Q: What does DFT-r2SCAN give for V2ZrSrO8 in I-4?
A: The ΔHf is -3.01 eV per atom.

Q: What does DFT-r2SCAN give for TiAl4 in I4/m?
A: The crystallographic density Dx is 3.26 g/cm3, the decomposition energy (negative if stable) is 120 meV per atom, the cohesive energy of the solid is 4.04 eV per atom and the density of states at the Fermi energy is 0.65 per eV per atom.

Task: estimate the DFT-r2SCAN result for CuCaH2 in P4/mmm.
Answer: volume 11.1 Å³/atom

Q: What does r²SCAN+rVV10 give for Bi4O7 in P212121?
A: The frequency of the softest optical mode at the Brillouin-zone center is 40 1/cm, the highest zone-centre phonon wavenumber with the longitudinal-optical (LO) correction is 657 1/cm and the average frequency ω_avg of the polar lattice vibrations is 77 1/cm.

Task: estimate the DFT-r2SCAN result for KVB2O6 in Cm.
Answer: ΔHf -2.52 eV per atom

Task: estimate the DFT-r2SCAN result for Ni2ZrYH6 in Amm2.
Answer: ΔHf -0.52 eV per atom

Task: estimate the DFT-PBE result for YTl2SbS4 in P2/m.
Answer: mh* along the heaviest direction 0.68 m_e, hole density-of-states effective mass 0.49 m_e, splitting between the top two valence bands at the VBM 1.09 eV, closest approach in energy of the top valence band to the next lower band around the VBM 0.87 eV and m*_max (electrons and holes, all directions) 0.85 m_e

Task: estimate the rev-vdW-DF2 result for Ga2SeS in P63mc.
Answer: volume 23.5 Å³/atom

Q: What does DFT (LDA) give for NbSn2S2 in R3m?
A: The ΔHf is -0.77 eV per atom.

Q: What does DFT-r2SCAN give for Ni4BeB4 in P-4m2?
A: The bulk modulus is 238 GPa.

Q: What does DFT-PBEsol give for L12 Pt3Y in Pm-3m?
A: The volume is 16.8 Å³/atom.
Experiment gives it a volume of 16.84 Å³/atom (diffraction).

Task: estimate the r²SCAN+rVV10 result for Mg2CuIBr4 in P21/m.
Answer: electron DOS mass 0.33 m_e, lightest principal electron mass 0.32 m_e, electron effective mass in the heaviest direction 0.39 m_e, energy of the next band above the CBM at the same k-point, relative to the CBM 1.09 eV, hole density-of-states effective mass 2.16 m_e and smallest principal effective mass of holes 0.37 m_e

Q: What does phonons alone in r²SCAN, at 300 K give for MgNiZnSi in P63mc?
A: The electron mean free path λ at room temperature (r2SCAN) is 11.7 nm.

Task: estimate the DFT-r2SCAN result for BaTeO3 in P21/m.
Answer: ΔHf -2.10 eV per atom

Task: estimate the DFT-r2SCAN result for Ir2RaSi2 in I4/mmm.
Answer: ρ(300 K) for 8 nm × 8 nm wire from r2SCAN 29.5 micro-ohm cm

Q: What does DFT-r2SCAN give for Li2SO4·H2O in P21?
A: The computed Eg^dir is 6.48 eV.

Task: estimate the DFT-r2SCAN result for La2YFeN4 in Pmmm.
Answer: ΔHf -1.33 eV per atom

Task: estimate the PBEsol, harmonic result for L12 Al3Lu (element: Al).
Answer: PBEsol rms displacement of Al along one axis at 298 K 0.083 Å

Task: estimate the r²SCAN+rVV10 result for Mg2P2Se6 in R-3.
Answer: static dielectric constant κ 8.7

Q: What does DFT-HSE06 give for AuCsO in I4/mmm?
A: The computed VBM–CBM gap is 2.50 eV.

Task: estimate the r²SCAN, for the best-conducting or the mean polarisation result for LiCuSb in P63mc.
Answer: lowest plasmon excitation energy (polarization-averaged or polarized along the best-conducting direction) 2.69 eV

Task: estimate the DFT-PBEsol result for Ru3CaB2 in P6/mmm.
Answer: bulk modulus 218 GPa

Task: estimate the r²SCAN, of the electrons alone, at long wavelengths result for WOBr3 in P21/c.
Answer: refractive index (RI) 2.331 and birefringence 0.412

Q: What does DFT-r2SCAN give for Al5Si5C5N4 in P3m1?
A: The ΔHf is -0.76 eV per atom.